{"formula": "ordered In₀.₅Al₀.₅Sb", "sg": "R3m, no. 160", "xc": "PET-MAD-S 1.6 (machine-learned potential)", "remark": "without LO-TO splitting", "top optical phonon [cm-1]": 317}
{"formula": "ordered Cd₀.₁₂₅Hg₀.₃₇₅Zn₀.₅Te", "sg": "P3m1, no. 156", "xc": "PET-OMat-S+D3(BJ) (machine-learned potential)", "remark": "without LO-TO splitting", "top optical phonon [cm-1]": 187}
{"formula": "TaZnNi", "sg": "P6₃/mmc, no. 194", "xc": "PET-OMat-S (machine-learned potential)", "remark": "without LO-TO splitting", "top optical phonon [cm-1]": 219}
{"formula": "SnPb2CGe2", "sg": "I-4m2", "xc": "WC", "remark": "without LO-TO splitting", "top optical phonon [cm-1]": 403}
{"formula": "SnPtS₂Te₂", "sg": "P2/m, no. 10", "case": "[100] axis strained by -3.6%, remaining dimensions unchanged", "xc": "HSE06+D3(BJ)", "remark": "without LO-TO splitting", "top optical phonon [cm-1]": 326}
{"formula": "Na2TlGaSe6", "sg": "Cm", "xc": "GGA-PBEsol", "remark": "without LO-TO splitting", "top optical phonon [cm-1]": 202}
{"formula": "rock-salt ScS", "sg": "Fm-3m", "case": "+2.4% uniaxial strain along [110]", "xc": "r²SCAN", "remark": "without LO-TO splitting", "top optical phonon [cm-1]": 320}
{"formula": "CaZnP", "sg": "C2/m", "case": "+3% uniaxial strain along [010], other dimensions held", "xc": "GGA-PBEsol", "remark": "without LO-TO splitting", "top optical phonon [cm-1]": 282}
{"formula": "Ni₂AlSi₂", "sg": "P3̄m1, no. 164", "xc": "HSE06", "remark": "without LO-TO splitting", "top optical phonon [cm-1]": 413}
{"formula": "KGdTe₂", "sg": "R3̄m, no. 166", "case": "+1.6% [0001] uniaxial strain", "xc": "r²SCAN", "remark": "without LO-TO splitting", "top optical phonon [cm-1]": 148}
{"formula": "Na2MgZrSe4", "sg": "P2/m", "case": "+1% biaxial strain in the (010) plane, other dimensions held", "xc": "GGA-PBEsol", "remark": "without LO-TO splitting", "top optical phonon [cm-1]": 268}
{"formula": "Mg6Ag2Pd", "sg": "P-3m1", "xc": "GGA-PBEsol", "remark": "without LO-TO splitting", "top optical phonon [cm-1]": 290}
{"formula": "AgCu₂", "sg": "P6₃/mmc, no. 194", "xc": "HSEsol", "remark": "without LO-TO splitting", "top optical phonon [cm-1]": 230}
{"formula": "TaB", "sg": "Cmcm", "case": "+0.75% uniaxial strain along [001]", "xc": "GGA-PBEsol", "remark": "without LO-TO splitting", "top optical phonon [cm-1]": 590}
{"formula": "In3Ga2N4As", "sg": "R3m", "xc": "HSE06", "remark": "without LO-TO splitting", "top optical phonon [cm-1]": 671}
{"formula": "ordered InP₀.₂₅As₀.₂₅Sb₀.₅", "sg": "R3m, no. 160", "case": "pressure: 0.5 GPa", "xc": "MACE-MPA-0+D3(BJ) (machine-learned potential)", "remark": "without LO-TO splitting", "top optical phonon [cm-1]": 293}
{"formula": "dihafnium sulfide", "sg": "P6₃/mmc, no. 194", "case": "under biaxial strain of +0.75% in the (0001) plane", "xc": "GGA-PBEsol", "remark": "without LO-TO splitting", "top optical phonon [cm-1]": 324}
{"formula": "NiZn₂", "sg": "P3̄m1, no. 164", "xc": "GGA-PBEsol", "remark": "without LO-TO splitting", "top optical phonon [cm-1]": 251}
{"formula": "GaAl₃N₃As", "sg": "Cm, no. 8", "xc": "SevenNet-0 (machine-learned potential)", "remark": "without LO-TO splitting", "top optical phonon [cm-1]": 580}
{"formula": "ordered Ba₀.₅Sr₀.₅F₂", "sg": "P4/mmm, no. 123", "xc": "GGA-PBEsol", "remark": "without LO-TO splitting", "top optical phonon [cm-1]": 338}
{"formula": "ScMgAlO₄", "sg": "R3m, no. 160", "xc": "GGA-PBEsol", "remark": "without LO-TO splitting", "top optical phonon [cm-1]": 715, "experimental value": "ScMgAlO4 (alloy, R-3m): highest zone-centre phonon 840 cm⁻¹ (polarised Raman scattering)"}
{"formula": "TaCrN", "sg": "P4/nmm, no. 129", "case": "using the ZrCrN cell parameters", "xc": "HISS", "remark": "without LO-TO splitting", "top optical phonon [cm-1]": 575}
{"formula": "krypton", "sg": "Pm3̄n, no. 223", "case": "pressure: 1.5 GPa", "xc": "HSE06+D3", "remark": "without LO-TO splitting", "top optical phonon [cm-1]": 108}
{"formula": "Y₃AsTe₂", "sg": "P3̄m1, no. 164", "case": "under biaxial strain of +1.5% in the (0001) plane, other dimensions fixed", "xc": "PET-OMat-S (machine-learned potential)", "remark": "without LO-TO splitting", "top optical phonon [cm-1]": 191}